Calculated properties

Crystal; Space group; Case; Method; Remark; Result; experiment
SrZrO3; R-3; -; DFT-r2SCAN; -; enthalpy of formation -3.53 eV per atom; SrZrO3 (Pnma): formation enthalpy = -1767.3 kJ/mol (298 K)
delta′-Ti2N; -; +2% (001) biaxial strain, out-of-plane dimension fixed; GFN1-xTB (tight binding); -; "strain-induced change in total energy 13.19 meV/atom; mean in-plane normal stress in the tension-positive convention 7.871 GPa"; -
Nd2Ni2GeSi; P-6m2; -; DFT-r2SCAN; -; "density of states within about 0.2 eV of the Fermi energy 0.986 states/eV per atom; spin polarization P close to the Fermi level -14.88 %; max. atomic spin moment m_s 3.132 μB"; -
3R-NbS2; -; ε_biax = -1% in the (0001) plane; rVV10; without LO-TO splitting; maximum zone-center phonon frequency (no LO-TO splitting) 372 1/cm; unstrained NbS2 (3-layer polytype, R3m): highest zone-centre phonon = 450 cm⁻¹ (Raman spectroscopy)
Pb2ZnO3; Immm; -; DFT-r2SCAN; -; orientationally averaged effective hole mass (harmonic average) 0.319 m0; -
Nb6WPt; I4/mmm; -; DFT-r2SCAN; -; "unit-cell edge length a 4.608 Å; c-axis length 13.07 Å; crystal density 11.21 g/cc; average distance from each atom to its closest neighbor 2.812 Å"; -
ScCuSe2; C2/m; -; DFT-PBEsol; -; cell volume per atom 19.9 Å³ per atom; -
spinel MgV2O4; Fd-3m; ε = +1.6% along [001], all other strain components zero; rev-vdW-DF2+U; not the ground state; calculated band gap E_g 0.00 eV; -
Al5N2As3; Imm2; -; BEEF-vdW; -; cell volume per atom 17.3 Å³ per atom; -
TiMoWAl; P4mm; -; PET-OMat-S (machine-learned potential); without LO-TO splitting; maximum zone-center phonon frequency (no LO-TO splitting) 313 1/cm; -
Ag2CdHfSe2Te2; Fmm2; -; DFT-HSE06; doubtful; average electron effective mass 0.65 m0; -
Ba3SrCa2S6; Cm; -; DFT-r2SCAN; -; cell volume per atom 28.7 Å³ per atom; -
NaAgS; F-43m; -; PET-MAD-S 1.6+D3(BJ) (machine-learned potential); -; cell volume per atom 20.1 Å³ per atom; -
ScTe2; C2/m; -; DFT-PBEsol; -; calculated band gap E_g 0.00 eV; -
Mg3N2; P63/mmc; ε_biax = -1.5% in the (0001) plane; DFT-HSE06; -; lowest optical phonon frequency at Γ (imaginary shown as negative) 141.4 1/cm; -
In2AlP2As; P3m1; -; N12; -; cell volume per atom 24.0 Å³ per atom; -
BeMg2Zn2Te5; R3m; ε = +2.4% along [1-100], all other strain components zero; DFT-PBEsol; -; "strain-induced change in total energy 3.585 meV/atom; tension-positive uniaxial stress 1.638 GPa"; -
LuAuSSe; R-3m; -; DFT-PBEsol; -; average electron effective mass 0.20 m0; -
Zr3TiN; Pm-3m; -; DFT-HSE06; -; "Poisson's ratio (Voigt–Reuss–Hill average) 0.252; v_L (polycrystal) 6.577 km s⁻¹; v_t (polycrystal) 3.788 km s⁻¹; elastic Debye temperature θ_D 477.6 K"; -
AlSiCN; P3m1; +3% (11-20) biaxial strain, out-of-plane dimension fixed; PET-OMAD-S+D3(BJ) (machine-learned potential); -; "strain-induced change in total energy 27.79 meV/atom; mean in-plane normal stress in the tension-positive convention 13.74 GPa"; -
Li2AgBiBr6; R3; -; PET-MAD-S 1.6+D3(BJ) (machine-learned potential); without LO-TO splitting; maximum zone-center phonon frequency (no LO-TO splitting) 240 1/cm; -
Rh2CdHg3; Cmmm; ε_[010] = -3%, uniaxial; DFT-r2SCAN; -; "density of states within about 0.2 eV of the Fermi energy 0.360 states/eV per atom; strain-induced change in total energy 4.052 meV/atom; tension-positive uniaxial stress -2.229 GPa"; -
Au5SiP; P4/mmm; -; HSE12; -; cell volume per atom 17.7 Å³ per atom; -
BaSr2NiO4; C2/c; -; revM11; -; magnetic moment 0.25 μB/atom; -